{"formula": "ZrAg2BaTe4", "sg": "Cmm2, no. 35", "case": "+3% uniaxial strain along [100], other dimensions held", "xc": "HSE03", "calculated minimum direct energy gap [eV]": 1.986}
{"formula": "Al3GaO6", "sg": "Cm", "case": "+4.5% biaxial strain in the (010) plane, other dimensions held", "xc": "HSE06@PBE", "calculated minimum direct energy gap [eV]": 4.892, "experimental value": "Al3GaO6 (alloy, R-3c): band gap 7.88 eV (film, XPS energy-loss onset)"}
{"formula": "Al2LuLaO6", "sg": "Fm-3m, no. 225", "case": "on the lattice of LaBiAl2O6", "xc": "WC", "calculated minimum direct energy gap [eV]": 3.173}
{"formula": "HfTi3O8", "sg": "Cm", "case": "-1.5% biaxial strain in the (100) plane", "xc": "GFN1-xTB (tight binding)", "calculated minimum direct energy gap [eV]": 2.020}